Simulation summary

PBEsol run on T′-La2CuO4 in I4/mmm, at 2 GPa (remark: doubtful) finished: D(E) averaged from about 0.2 eV below to about 0.2 eV above EF = 0.130 states/eV per atom
vdW-DF-C09 run on Mo2Pt3 in P-3m1, on the lattice of Mo2Ru3 finished: D(E) averaged from about 0.2 eV below to about 0.2 eV above EF = 1.303 states/eV per atom
LDA run on PbSi5 in P3m1, +1.2% uniaxial strain along [0001] finished: D(E) averaged from about 0.2 eV below to about 0.2 eV above EF = 0.174 states/eV per atom
PBE run on AlB2-type YB2, -2% biaxial strain in the (0001) plane finished: D(E) averaged from about 0.2 eV below to about 0.2 eV above EF = 0.345 states/eV per atom, average electron speed at the Fermi level = 5.964 10⁵ m/s, mean in-plane normal stress in the tension-positive convention = -7.854 GPa
PBEsol run on Pb3SiGe4 in P3m1, +0.75% uniaxial strain along [1-100] finished: D(E) averaged from about 0.2 eV below to about 0.2 eV above EF = 0.155 states/eV per atom, E(ε) − E(0) = 0.321 meV atom⁻¹, σ (uniaxial, tension positive) = 0.478 GPa
r²SCAN run on MoAg in Cmmm, -1.6% biaxial strain in the (100) plane finished: D(E) averaged from about 0.2 eV below to about 0.2 eV above EF = 0.659 states/eV per atom, average electron speed at the Fermi level = 5.992 10⁵ m/s, mean in-plane normal stress in the tension-positive convention = -0.843 GPa
r²SCAN run on AuAg2Bi2 in Cmce, at 0.5 GPa finished: D(E) averaged from about 0.2 eV below to about 0.2 eV above EF = 0.414 states/eV per atom
PBE+D3(BJ) run on NbWS3Se in P3m1, +2% uniaxial strain along [11-20], other dimensions held finished: D(E) averaged from about 0.2 eV below to about 0.2 eV above EF = 0.459 states/eV per atom, E(ε) − E(0) = 4.434 meV atom⁻¹, σ (uniaxial, tension positive) = 3.692 GPa
revPBE run on WTiO4 in Cmmm, +1.5% biaxial strain in the (001) plane finished: D(E) averaged from about 0.2 eV below to about 0.2 eV above EF = 0.642 states/eV per atom, E(ε) − E(0) = 5.920 meV atom⁻¹, mean in-plane normal stress in the tension-positive convention = 5.586 GPa
PBEsol run on CoO2, isolated sheet, +1.6% uniaxial strain in its plane, at right angles to a shortest lattice vector finished: D(E) averaged from about 0.2 eV below to about 0.2 eV above EF = 0.716 states/eV per atom, spin polarisation of the electronic states near the Fermi level = -77.27 %, largest single-site spin moment (m_max) = 0.762 μB, E(ε) − E(0) = 2.034 meV atom⁻¹, 2D uniaxial stress σ (positive in tension) = 1.950 N/m
PBE run on NbAgSi2 in P4/nmm, on the lattice of ZrAgSi2 finished: D(E) averaged from about 0.2 eV below to about 0.2 eV above EF = 0.267 states/eV per atom
LAK run on NaAlGe in P4/nmm finished: D(E) averaged from about 0.2 eV below to about 0.2 eV above EF = 0.092 states/eV per atom
PBE run on B2 RuAl, -2.4% uniaxial strain along [110] finished: D(E) averaged from about 0.2 eV below to about 0.2 eV above EF = 0.790 states/eV per atom, average electron speed at the Fermi level = 5.529 10⁵ m/s, E(ε) − E(0) = 7.341 meV atom⁻¹, σ (uniaxial, tension positive) = -7.260 GPa
r²SCAN run on CsHgBr3 in Pm-3m, at 0.5 GPa finished: D(E) averaged from about 0.2 eV below to about 0.2 eV above EF = 0.088 states/eV per atom
LDA run on AgAu2Sn in F-43m, on the lattice of AgPd2Sn finished: D(E) averaged from about 0.2 eV below to about 0.2 eV above EF = 0.251 states/eV per atom, average electron speed at the Fermi level = 9.627 10⁵ m/s
revPBE run on Hf2PtZn in P4mm, on the lattice of Ti2PtZn finished: D(E) averaged from about 0.2 eV below to about 0.2 eV above EF = 0.517 states/eV per atom, average electron speed at the Fermi level = 4.531 10⁵ m/s
r2SCAN+D3(BJ) run on In2Ga2N3As in P3m1, at 1 GPa (remark: doubtful: the k-mesh, or the interpolation on it, may be too coarse) finished: D(E) averaged from about 0.2 eV below to about 0.2 eV above EF = 0.158 states/eV per atom
r2SCAN+rVV10 run on CrMnB8 in C2/m finished: D(E) averaged from about 0.2 eV below to about 0.2 eV above EF = 0.093 states/eV per atom, spin polarisation of the electronic states near the Fermi level = 6.39 %, largest single-site spin moment (m_max) = 0.802 μB
AM05 run on D03 Fe3Si, on the lattice of Fe3Ga finished: D(E) averaged from about 0.2 eV below to about 0.2 eV above EF = 0.750 states/eV per atom, average electron speed at the Fermi level = 2.755 10⁵ m/s, spin polarisation of the electronic states near the Fermi level = -24.71 %, largest single-site spin moment (m_max) = 2.560 μB; vs observed: unstrained Fe3Si (Fm-3m): ordered moment 1.2 μB (for Fe)
PBE+D3(BJ) run on Se in R-3m, at 1 GPa finished: D(E) averaged from about 0.2 eV below to about 0.2 eV above EF = 0.470 states/eV per atom, average electron speed at the Fermi level = 16.50 10⁵ m/s
r²SCAN run on TiWNi2Si4 in P2/m finished: D(E) averaged from about 0.2 eV below to about 0.2 eV above EF = 0.425 states/eV per atom
PBE run on TaTiRe2 in P2/m, -1.5% biaxial strain in the (001) plane, other dimensions held finished: D(E) averaged from about 0.2 eV below to about 0.2 eV above EF = 0.494 states/eV per atom, E(ε) − E(0) = 14.02 meV atom⁻¹, mean in-plane normal stress in the tension-positive convention = -9.554 GPa
revPBE run on Sr2PdZnSi6 in Cm finished: D(E) averaged from about 0.2 eV below to about 0.2 eV above EF = 0.250 states/eV per atom
LDA run on Hf4In2CN in P-3m1 finished: D(E) averaged from about 0.2 eV below to about 0.2 eV above EF = 0.348 states/eV per atom
PBEsol run on WVS2Se2 in P-6m2 finished: D(E) averaged from about 0.2 eV below to about 0.2 eV above EF = 0.461 states/eV per atom, spin polarisation of the electronic states near the Fermi level = -37.72 %, largest single-site spin moment (m_max) = 0.556 μB
LAK run on HfWO4 in Cmmm finished: D(E) averaged from about 0.2 eV below to about 0.2 eV above EF = 0.678 states/eV per atom
PBEsol run on NbW3 in P2/m finished: D(E) averaged from about 0.2 eV below to about 0.2 eV above EF = 0.379 states/eV per atom, average electron speed at the Fermi level = 7.879 10⁵ m/s, isotropically averaged Drude plasma energy = 7.128 eV, (ρλ)_avg over directions = 8.995 10⁻¹⁶ Ω m²
PBEsol run on TiTa3Nb2C3 in Cm, +1% biaxial strain in the (001) plane finished: D(E) averaged from about 0.2 eV below to about 0.2 eV above EF = 0.381 states/eV per atom, E(ε) − E(0) = 3.624 meV atom⁻¹, mean in-plane normal stress in the tension-positive convention = 4.293 GPa
PBE run on PtSi4 in P4/nbm (remark: doubtful: the k-mesh, or the interpolation on it, may be too coarse) finished: D(E) averaged from about 0.2 eV below to about 0.2 eV above EF = 0.291 states/eV per atom
r²SCAN run on orthorhombic WB, +1.5% uniaxial strain along [001], other dimensions held finished: D(E) averaged from about 0.2 eV below to about 0.2 eV above EF = 0.370 states/eV per atom, average electron speed at the Fermi level = 6.992 10⁵ m/s, E(ε) − E(0) = 4.026 meV atom⁻¹, σ (uniaxial, tension positive) = 8.365 GPa
PBE run on LaFe2TiO6 in P3m1, on the lattice of LaLu2TiO6 finished: D(E) averaged from about 0.2 eV below to about 0.2 eV above EF = 0.383 states/eV per atom, spin polarisation of the electronic states near the Fermi level = -99.90 %, largest single-site spin moment (m_max) = 3.806 μB
r²SCAN run on Th3Al2 in P4/mbm, +1.5% biaxial strain in the (001) plane finished: D(E) averaged from about 0.2 eV below to about 0.2 eV above EF = 1.109 states/eV per atom, E(ε) − E(0) = 4.243 meV atom⁻¹, mean in-plane normal stress in the tension-positive convention = 1.699 GPa